Computed values

cubic ZnTe (space group F$\bar{4}$3m, cubic), zinc-site iridium, 1 in 16 by LDA -> calculated gap between filled and empty levels 0.077 eV
HfCuGe2 (space group P4/nmm) by HISS+SOC -> calculated band gap 0.00 eV [experiment: band gap = 0 eV (a metal, no gap)]
ZrAgCu (space group P-6m2), Nb substituting for Zr, 1 in 12 by r²SCAN -> lattice constant a 4.544 Å, lattice constant c 2.804 Å, mean distance from the doped site to its 14 nearest neighbours 2.916 Å, change in volume per atom -0.796 %
hexagonal Al$_9$Pd$_2$Ba (space group P6/mmm, hexagonal), neutral aluminum vacancy (2-fold site), 24-atom cell by vdW-DF3-opt1 -> density of states within about 0.4 eV of the Fermi level 0.266 states/eV per atom
tetragonal Hf$_2$Ge(101) surface (space group I4/mcm, tetragonal), 6.1 Å film by PBEsol -> density of states within about 0.2 eV of the Fermi level 0.953 states/eV per atom
monoclinic Co$_4$Rh$_2$Ir(100) surface (space group C2/m, monoclinic), 4.2 Å film by r²SCAN -> work function 4.60 eV
trigonal Nb$_3$TiZr$_2$N$_6$ (space group P3m1, trigonal), nitrogen-site sulfur (site 3 of 6), 1 in 24 by N12 (remark: doubtful: it includes the strain energy of another functional's geometry) -> substitution energy 2.60 eV
orthorhombic NbK$_3$O$_2$S$_2$ (space group Fmm2, orthorhombic) by PBEsol -> mean electronic relative permittivity 3.082, long-wavelength refractive index (mean over directions) 1.756
tetragonal In$_6$Co$_4$Ca(001) surface (space group I$\bar{4}$2m, tetragonal), 9.5 Å film by PBEsol+DMFT -> largest lasting moment of a d shell in the paramagnet 0.779 μB, largest instantaneous moment of a d shell 1.549 μB, mass enhancement of the quasiparticles 2.045
monoclinic Zn$_5$Cu$_6$Ge (space group P2/m, monoclinic), neutral copper vacancy (next to 4 Cu, 1 Ge and 7 Zn), 24-atom cell, from the pure elements by r2SCAN+SOC (remark: doubtful: it includes the strain energy of another functional's geometry) -> defect formation energy 0.47 eV
Ba2AlTaO6 (space group Fm-3m), neutral O vacancy, 40-atom cell, from the pure elements by r2SCAN+D3(BJ) -> defect formation energy 7.13 eV
monoclinic Cu$_2$Ag$_5$ (space group C2/m, monoclinic), neutral silver self-interstitial, 35-atom cell by HSE06 -> density of states within about 0.4 eV of the Fermi level 0.235 states/eV per atom
In3GaTe4 (space group R-3m) by PBEsol -> lowest optical phonon at the zone centre (negative if imaginary) 46.31 cm⁻¹
triclinic Cu$_5$Pt$_4$Co(100) surface (space group P$\bar{1}$, triclinic), 8.5 Å film by r2SCAN+rVV10 -> density of states within about 0.2 eV of the Fermi level 0.556 states/eV per atom, spin polarisation near the Fermi level -21.10 %, largest spin moment on one atom 2.263 μB
tetragonal Al$_8$In(100) surface (space group I4/mmm, tetragonal), 17.6 Å film by r²SCAN -> work function 4.12 eV
monoclinic MoZr$_2$HfC$_4$(010) surface (space group C2/m, monoclinic), 4.8 Å film by HSE12 -> work function 3.64 eV
Fe6Ge2P (space group P-62m), (10-10) surface, 21.8 Å film by r2SCAN+rVV10 -> net moment 1.47 μB per atom
orthorhombic GaMg$_2$Ca$_3$(100) surface (space group Cmmm, orthorhombic), 8.0 Å film by HSE06 -> work function 3.17 eV
monoclinic ZrHfO (space group P2$_1$/c, monoclinic), zirconium-site vanadium, 1 in 8 by HSEsol -> density of states within about 0.4 eV of the Fermi level 0.276 states/eV per atom
Sc2Sb2S3Te3 (space group Pm) by HSE06+D3 -> mean distance from Sc to its 6 nearest neighbours 2.779 Å
monoclinic Mo$_3$VNb (space group C2/c, monoclinic), molybdenum-site titanium (next to 7 Mo, 6 Nb and 1 V), 1 in 18 by SOGGA -> density of states within about 0.4 eV of the Fermi level 0.735 states/eV per atom
tetragonal FeIn$_7$P$_8$ (space group P$\bar{4}$m2, tetragonal), far pair by MACE-MPA-0 (machine-learned potential) -> interaction energy of the pair (negative for attraction) 0.127 eV
monoclinic InPt$_2$Y(010) surface (space group P2$_1$/m, monoclinic), 6.5 Å film by PBEsol -> surface energy 1.46 J/m²
hexagonal GaCuLa (space group P$\bar{6}$2m, hexagonal) by HSE06 -> calculated band gap 0.00 eV
MnSn2 (space group I4/mcm) by PBEsol -> density of states within about 0.4 eV of the Fermi level 0.616 states/eV per atom, spin polarisation near the Fermi level -25.14 %, largest spin moment on one atom 2.261 μB [experiment: ordered moment = 2.33 μB (for Mn)]
trigonal Al$_3$FeZr$_3$Si$_2$ (space group P31m, trigonal) by LDA -> density of states within about 0.4 eV of the Fermi level 0.656 states/eV per atom
tetragonal Al$_3$Ga$_4$InP$_8$ (space group P$\bar{4}$2m, tetragonal), phosphorus-site antimony (next to 1 Al, 2 Ga and 1 In), 1 in 16 by r²SCAN -> substitution energy 1.17 eV
tetragonal Pt$_7$VGe$_2$ (space group I4/mmm, tetragonal), vanadium-site hafnium, 1 in 5 by r2SCAN+rVV10 -> density of states within about 0.4 eV of the Fermi level 0.462 states/eV per atom, spin polarisation near the Fermi level 27.42 %, net spin moment of the cell 6.418 μB, largest spin moment on one atom 1.690 μB
ScV4Ru5 (space group P4/mmm) by r²SCAN -> energy of formation -0.38 eV per atom
hexagonal Ga$_5$Ba(11$\bar{2}$0) surface (space group P6/mmm, hexagonal), 9.1 Å film by r2SCAN+SOC (remark: doubtful) -> density of states within about 0.2 eV of the Fermi level 0.419 states/eV per atom
rhombohedral PtFe$_3$(0001) surface (space group R$\bar{3}$m, rhombohedral), 3.4 Å film by MEAM (force field) (remark: doubtful) -> surface energy 2.50 J/m²
TiO$_2$(B) (space group C2/m, monoclinic) by HSE06 -> calculated widest gap near the Fermi level 4.447 eV, calculated gap between filled and empty levels 4.447 eV [experiment: band gap = 3.0 eV (TiO2 (B), n-type)]